DFT results

1. Hf3 S12 Sn5 (#2): r2SCAN+rVV10 shear elastic modulus 36 GPa, Young's modulus 94 GPa
2. Cr1 Cu3 S3 (#148), double counting: following, bands: r2scan, kelvin: 600, wavelength: 633: r2SCAN+DMFT at 600 K with no U on the anions, paramagnetic, at long wavelengths DMFT refractive index n in the long-wavelength limit 3.84
3. Ga5 Te8 Tl1 (#119): DFT-HSE06 calculated Eg^dir 1.17 eV
4. Ba1 Mg4 N4 Sr1 (#164): DFT-r2SCAN ρ 4.18 g/cc, ΔE vs. competing phases 41 meV/atom, cohesive energy 3.79 eV per atom
5. Hf1 Lu3 N4 (#65): DFT-r2SCAN V/N 12.7 A^3/atom
6. Zn2InPS2 (Cmc21): r2SCAN+rVV10 calculated energy band gap 1.98 eV
7. Ga2 Ge1 Se1 (#115): DFT-HSE06 total magnetic moment per atom 0.00 μ_B/atom
8. AlB2-type TiB2 (P6/mmm): DFT-PBEsol phonon-limited resistivity along the most conductive direction at room temperature 5.92 micro-ohm cm, resistivity anisotropy ρ_max/ρ_min 1.26, electron-phonon resistivity at 77 K in the Ziman approximation 0.18 micro-ohm cm, phonon-limited (1/ρ)(dρ/dT) at room temperature 0.558 % per K, Drude relaxation time at room temperature 58.3 fs, PBEsol plasma energy 3.63 eV
9. orthorhombic SrSnO₃ (#62), gap: G0W0: r2SCAN with the gap of G0W0@r2SCAN, with independent particles maximum principal long-wavelength index of refraction 1.89, effective single-oscillator energy 10.4 eV
10. Be6 O8 Si1 (#36): DFT-r2SCAN lattice contribution to the thermal conductivity along a at room temperature (Boltzmann transport, r2SCAN functional) 81.87 W/mK, b-axis κl at room temperature obtained by solving the BTE with the r²SCAN functional 67.58 W/mK, lattice thermal conductivity along the c axis at room temperature (BTE, r2SCAN) 124.29 W/mK, cutoff MFP giving half of the total lattice thermal conductivity at room temperature by the BTE with the r2SCAN meta-GGA 192.6 nm, κL (avg., isotopically pure, 300 K, r2SCAN-BTE) 92.24 W/mK, proportion of heat-carrying phonon scattering due to four-phonon interactions in an r2SCAN BTE calculation at room temperature 2.0 %
11. WSeS (P-6): DFT-HSE06 calculated Eg^dir 1.25 eV [expt.: WSeS (alloy, P63/mmc): optical gap 1.77 eV (1 layer, micro-photoluminescence peak)]
12. In11 S16 (#12): DFT-PBEsol formation energy per atom -0.59 eV per atom
13. C1 Cl2 Hf2 (#164), (0001) face: r2SCAN+D4 electron work function 3.83 eV
14. Al1 As3 Pt7 Sr2 (#119), (118) face: DFT-r2SCAN surface energy per unit area 1.02 J m-2
15. B2 O4 Zn1 (#82), temperature: 300: DFT-r2SCAN max. principal κL (300 K, BTE, r2SCAN) 29.08 W/mK, κL (avg., isotopically pure, 300 K, r2SCAN-BTE) 29.80 W/mK, proportion of heat-carrying phonon scattering due to four-phonon interactions in an r2SCAN BTE calculation at room temperature 3.8 %, cutoff MFP giving half of the total lattice thermal conductivity at room temperature by the BTE with the r2SCAN meta-GGA 222.6 nm, lattice contribution to the thermal conductivity along a at room temperature (Boltzmann transport, r2SCAN functional) 28.22 W/mK, b-axis κl at room temperature obtained by solving the BTE with the r²SCAN functional 28.22 W/mK
16. zinc-blende GeSi (F-43m): an independent-particle absorption spectrum (r2SCAN, shifted to G0W0's gap) calculated absorption onset relative to the band gap 1.39 eV, Δn(589 nm) 0.000, index of refraction at 589 nm 3.96
17. Al1 Ga1 O3 (#148), temperature: 300, bands: hse06, carriers: electrons, doping: 19: AMSET (r2SCAN's bands fitted to HSE06's, with spin-orbit coupling) n-type carrier mobility at room temperature computed with AMSET 255 cm²/Vs, electron drift mobility along the second-best axis at room temperature from AMSET 252 cm²/Vs, relative contribution of polar optical phonons to electron scattering in the pure crystal at room temperature 91 %, 1/τ_POP (electrons, pure crystal, 300 K) 18.0 per ps, AMSET-calculated mobility at room temperature for an electron concentration of 10¹⁹ cm⁻³ 143 cm²/Vs, electron conductivity σn at room temperature (10¹⁹ electrons/cm³, AMSET) 229 S/cm
18. Er2BiThO4 (P4/mmm): DFT-r2SCAN minimum ħω_p over polarizations 0.09 eV, plasma frequency anisotropy ωp,mid/ωp,max along the principal axes 1, solar absorption efficiency of a flat surface 54 %, daylight transmittance at a film thickness of 10 nm 94 %, Q_LSP (−ε′/ε″) at 633 nm 0.00, 633 nm reflectivity 44 %
19. Br1 Cl1 O2 Tm1 Y1 (#156): r2SCAN+D4 ρ 5.68 g/cc, ΔE vs. competing phases 14 meV/atom
20. BiTa7O19 (P-6c2): DFT-r2SCAN cutoff MFP giving half of the total lattice thermal conductivity at room temperature by the BTE with the r2SCAN meta-GGA 2.8 nm, proportion of heat-carrying phonon scattering due to four-phonon interactions in an r2SCAN BTE calculation at room temperature 18.4 %
21. Co4 Mn1 Y1 (#119): DFT-r2SCAN total magnetic moment per atom 1.66 μ_B/atom
22. Ca₃Ga₂Si₃O₁₂ garnet: DFT-r2SCAN shear elastic modulus 94 GPa, Young's modulus 236 GPa
23. As1 S3 Sb1 (#36): DFT-r2SCAN r2SCAN-calculated ε_inf 10.94
24. Mg3 N2 O2 Ta1 (#123): DFT-r2SCAN shear elastic modulus 163 GPa, Young's modulus 390 GPa